DFT results

hybrid DFT (HSE06) run on cubic CsRbV2N4 (F-43m, cubic) finished: calculated band gap = 1.31 eV
hybrid DFT (HSE06) run on hexagonal ZrO (P-62m, hexagonal) (remark: doubtful: it includes the strain energy of another functional's geometry) finished: formation energy per atom = -2.79 eV/atom
r2SCAN+D3(BJ)-ATM run on monoclinic Bi3SbO2Se4 (Cm, monoclinic) (remark: doubtful: it includes the strain energy of another functional's geometry) finished: enthalpy of mixing ΔH_mix from the Cmc21 end members Bi2OSe2 and Sb2OSe2 = -16.11 meV per atom
PET-MAD-S 1.6 (machine-learned potential) run on trigonal CaSn2Te3 (P-3m1, trigonal) finished: atomic volume = 32.7 A^3/atom
DFT (LDA) run on monoclinic BiSbTe5 (Cm, monoclinic), uniaxial strain ∥ [010]: -3% finished: atomic volume = 34.2 A^3/atom
AM05 run on TaW3Mo4 (Pmmm), -0.75% biaxial strain in the (100) plane finished: DOS within ~0.2 eV of EF = 0.516 states/eV per atom
DFT (r2SCAN) run on hexagonal Nb4VC2N3 (P-6m2, hexagonal) finished: ρ(300 K) = 51.1 uOhm cm
r2SCAN+rVV10 run on rhombohedral ZrS2 (R-3m, rhombohedral) (remark: without LO-TO splitting) finished: ω_max(Γ) = 326 cm⁻¹; vs measured: ZrS2 (P-3m1): highest zone-centre phonon = 335 cm⁻¹ (Raman at room temperature)